Computed values

crystal; space group; system; theory; remark; ionisation energy [eV]; observed
HgBeTe2 (101); I-42d; terminated by a half layer of Te, with Hg beneath, from the bulk band edges; DFT-HSE06; -; 5.71; -
SrSn4Te5 (105); Immm; SrSn4Te5-terminated, with SrSn4Te5 beneath, from the bulk band edges; r2SCAN+rVV10; -; 3.97; -
pyrite-type SnO2; Pa-3; (100) surface, ending in O over Sn, from the bulk band edges; DFT-HSE06; -; 9.11; SnO2 (rutile, P42/mnm): ionisation energy = 8.5 eV
ordered Ba0.75Sr0.25F2 (110); I4/mmm; BaSrF4-terminated, with Ba2F4 beneath, from the bulk band edges; DFT-HSE06; -; 8.37; -
Al2WO6; P-31m; (10-10) surface, ending in AlO2 over WO2, from the bulk band edges; DFT-r2SCAN; -; 6.16; -
Ga2GeO4 (120); Ama2; terminated by a half layer of O, with O and Ga beneath, from the bulk band edges; DFT-HSE06; -; 7.31; -
SrP2O6; P21/c; (001) surface, ending in Sr over O, from the bulk band edges; DFT-HSE06; -; 6.60; -
C8H4ClN2OTl (012); P21/c; H-terminated, with 2 H (out of TlH2), Tl (out of TlH2) and C beneath, from the bulk band edges; r2SCAN+rVV10; -; 5.22; -
Ba3SrNb2O9 (10-14); P63/m; terminated by 2 O, with O beneath, from the bulk band edges; DFT-HSE06; -; 6.34; -
monoclinic cesium hydrogen sulfate (100); -; O-terminated, with H beneath, from the bulk band edges; DFT-HSE06; -; 8.25; -
γ-MnS; P63mc; (21-30) surface, ending in MnS over MnS, from the bulk band edges; DFT-HSE06; -; 6.89; -
BaFeF4 (010); Cmc21; F-terminated, with F and Ba beneath, from the bulk band edges; DFT-HSE06; -; 5.35; -
ordered CdSnSb0.5P1.5 (001); C2; terminated by a half layer of Sb, with Cd beneath, from the bulk band edges; r2SCAN+rVV10; -; 4.63; -
Pr4N2Te3 (101); Pnma; terminated by 2 Te, with Te beneath, from the bulk band edges; r2SCAN+rVV10; 4f levels left out; 4.32; -
PdF2-type magnesium fluoride (111); -; terminated by 3 F, with Mg4F2 beneath, from the bulk band edges; DFT-HSE06; -; 11.04; -
ZnAlAsSe (11-20); R3m; ZnAlAsSe-terminated, with ZnAlAsSe beneath, from the bulk band edges; DFT-r2SCAN; -; 5.71; -
Cd2SeS; P3m1; (10-10) surface, ending in CdSe over CdS, from the bulk band edges; r2SCAN+rVV10; -; 6.13; -
h-BN; P63/mmc; (0001) surface, ending in BN over BN, from the bulk band edges; DFT-HSE06; -; 6.60; -
FeAlF6; R-3; (10-14) surface, ending in F over F and FeAlF2, from the bulk band edges; r2SCAN+U; -; 11.99; -
Mg2FeTeO6 (001); P1; Mg-terminated, with 3 O and Te beneath, from the bulk band edges; DFT-HSE06; -; 4.56; -
ordered Mg0.5Zn0.5SnAs2 (001); I-4; terminated by a half layer of As, with MgSn beneath, from the bulk band edges; r2SCAN+rVV10; -; 5.22; -
chromium thiophosphate (CrPS4); C2/m; (111) slab, S-terminated, with S and Cr beneath, from the bulk band edges; r2SCAN+rVV10; -; 5.95; -
Rb6HgSe4 (10-10); P63mc; Rb-terminated, with 2 Rb beneath, from the bulk band edges; DFT-HSE06; -; 3.26; -
rubidium tetraiodozincate (Rb2ZnI4); P21/m; (010) slab, I-terminated, with Rb2ZnI2 beneath, from the bulk band edges; DFT-HSE06; -; 6.61; -
Ba2ZnF6 (116); I4/mmm; F-terminated, with a half layer of F and Ba beneath, from the bulk band edges; DFT-r2SCAN; -; 7.09; -
HgCdTe2; Cm; (30-1) surface, ending in HgCdTe2 over HgCdTe2, from the bulk band edges; DFT-HSE06; -; 5.46; -
C28H22CuN8O6 (010); P-1; terminated by a half layer of H, with H beneath, from the bulk band edges; DFT-HSE06; -; 5.67; -
monoclinic neodymium niobate (11-1); -; O-terminated, with Nd beneath, from the bulk band edges; DFT-HSE06; 4f levels left out; 6.31; -
BaSnGeO5 (110); C2/c; O-terminated, with Ba beneath, from the bulk band edges; DFT-HSE06; -; 8.20; -
RhSi3P3 (101); P21; Si-terminated, with 2 P beneath, from the bulk band edges; DFT-r2SCAN; -; 5.51; -
Gd2NiO4; I4/mmm; (103) surface, ending in half a plane of O over O and Gd, from the bulk band edges; DFT-HSE06; -; 5.07; -
BaSrSn (101); Pnma; BaSn-terminated, with Ba beneath, from the bulk band edges; DFT-HSE06; -; 2.71; -